First-principles data

When tetragonal Ni2CaO4 in I4_1/a, #88 (ε_biax = +2.4% in the (001) plane) is calculated with DFT-PBEsol, the lattice constant a is 5.742 Å, the lattice constant c is 9.328 Å, the density is 4.782 g/cm³, the mean distance to the nearest neighbour is 1.900 Å, the shortest distance from Ca to its first shell of neighbours is 2.440 Å and the longest distance from Ca to its first shell of neighbours is 2.473 Å. When LuTaO4 in P-4m2 (at 5 GPa) is calculated with DFT (r2SCAN), the lattice constant a is 3.529 Å, the lattice constant c is 5.262 Å, the density is 10.64 g/cm³, the mean distance to the nearest neighbour is 2.074 Å and the shortest distance from Ta to another atom is 2.010 Å. In experiments on LuTaO4 (phase not stated) at ambient pressure, the density is 9.75 g/cm³. When rhombohedral ordered Mg0.4Zn0.6O in R3m, #160 (ε_biax = -3% in the (10-10) plane) is calculated with DFT-PBEsol, the lattice constant a is 3.288 Å, the lattice constant c is 38.14 Å, the density is 4.685 g/cm³, the mean distance to the nearest neighbour is 1.952 Å, the shortest distance from O to its first shell of neighbours is 1.948 Å and the longest distance from O to its first shell of neighbours is 1.970 Å. We ran DFT-PBEsol on Sr2BN2Br in R-3m and found that its lattice constant a is 4.085 Å, its lattice constant c is 26.44 Å, its density is 3.832 g/cm³ and its mean distance to the nearest neighbour is 2.048 Å. Measurements on Sr2BN2Br (R-3m) find a = 4.117 Å (powder X-ray diffraction). Measurements on Sr2BN2Br (trigonal) find a density of 3.77 g/cm³ (X-ray density). When trigonal WTiC in P3m1, #156 (at a pressure of 2.5 GPa) is calculated with DFT-PBEsol, the lattice constant a is 2.974 Å, the lattice constant c is 4.777 Å, the density is 11.06 g/cm³, the mean distance to the nearest neighbour is 2.099 Å, the shortest distance from W to its first shell of neighbours is 2.114 Å and the longest distance from W to its first shell of neighbours is 2.114 Å. When hexagonal AgCo in P-6m2, #187 (uniaxial strain ε = -1% along [11-20]) is calculated with DFT-PBE, the lattice constant a is 2.712 Å, the lattice constant c is 4.606 Å, the density is 9.510 g/cm³, the mean distance to the nearest neighbour is 2.682 Å, the shortest distance from Co to its first shell of neighbours is 2.682 Å and the longest distance from Co to its first shell of neighbours is 2.784 Å. When orthorhombic Sn2CdMgO4 in Amm2, #38 is calculated with DFT-PBE, the lattice constant a is 3.255 Å, the lattice constant b is 9.049 Å, the lattice constant c is 8.523 Å, the density is 5.796 g/cm³ and the mean distance to the nearest neighbour is 2.136 Å. We ran DFT-PBEsol on tetragonal MoGeSi in I4mm, #107 (ε_biax = +1.6% in the (001) plane) and found that its lattice constant a is 3.298 Å, its lattice constant c is 7.958 Å, its density is 7.547 g/cm³, its mean distance to the nearest neighbour is 2.613 Å, its shortest distance from Ge to its first shell of neighbours is 2.597 Å and its longest distance from Ge to its first shell of neighbours is 2.711 Å. When orthorhombic WTi in Cmmm, #65 (ε_biax = +2% in the (010) plane) is calculated with DFT-PBE, the lattice constant a is 3.236 Å, the lattice constant b is 4.458 Å, the lattice constant c is 4.575 Å, the density is 11.66 g/cm³, the mean distance to the nearest neighbour is 2.754 Å and the shortest distance from W to its first shell of neighbours is 2.754 Å. We ran rev-vdW-DF2 on tetragonal ordered FeS0.5Se0.5 in P4/nmm, #129 (ε_biax = -3% in the (001) plane) (remark: doubtful) and found that its lattice constant a is 3.492 Å, its lattice constant c is 10.77 Å, its density is 5.630 g/cm³, its mean distance to the nearest neighbour is 2.227 Å, its shortest distance from S to its first shell of neighbours is 2.159 Å and its longest distance from S to its first shell of neighbours is 2.159 Å. When rhombohedral ordered Cr2S1.5Se1.5 in R3, #146 (uniaxial strain ε = -0.8% along [0001]) is calculated with DFT (r2SCAN), the lattice constant a is 6.123 Å, the lattice constant c is 17.10 Å, the density is 4.853 g/cm³, the mean distance to the nearest neighbour is 2.437 Å, the shortest distance from Se to its first shell of neighbours is 2.490 Å and the longest distance from Se to its first shell of neighbours is 2.541 Å. When Al5NP4 in Imm2 is calculated with DFT-PBE, the lattice constant a is 3.729 Å, the lattice constant b is 18.86 Å, the lattice constant c is 5.219 Å, the density is 2.468 g/cm³, the mean distance to the nearest neighbour is 2.198 Å and the shortest distance from N to its first shell of neighbours is 1.933 Å. We ran DFT-PBE on cubic TiCaO3 and found that its lattice constant a is 3.886 Å, its density is 3.848 g/cm³ and its mean distance to the nearest neighbour is 2.104 Å. Measurements on TiCaO3 (Pm-3m) find a = 3.897 Å (cubic perovskite, high-temperature phase, above 1634 K). Measurements on TiCaO3 (Pnma) find a density of 4.02 g/cm³ (ceramic, fired body). We ran DFT-PBE on beta-quartz SiO2 and found that its lattice constant a is 5.107 Å, its lattice constant c is 5.588 Å, its density is 2.371 g/cm³, its mean distance to the nearest neighbour is 1.623 Å, its shortest distance from O to its first shell of neighbours is 1.623 Å and its longest distance from O to its first shell of neighbours is 1.623 Å. Measurements on it find a = 5.01, c = 5.446 Å (β-quartz) and a density of 2.533 g/cm³ (high quartz (hexagonal, called α in source), high-temperature form). We ran DFT-PBE on Al2GeSiO7 in Cm (+0.5% biaxial strain in the (001) plane) and found that its lattice constant a is 6.463 Å, its lattice constant b is 7.929 Å, its lattice constant c is 4.955 Å, its density is 3.712 g/cm³, its mean distance to the nearest neighbour is 1.714 Å and its shortest distance from Si to its first shell of neighbours is 1.599 Å. When BaCaHfZrO6 in Pmmm (at 9 GPa) is calculated with DFT-PBEsol, the lattice constant a is 4.058 Å, the lattice constant b is 5.744 Å, the lattice constant c is 5.750 Å, the density is 6.729 g/cm³, the mean distance to the nearest neighbour is 2.191 Å and the shortest distance from Hf to its first shell of neighbours is 2.023 Å.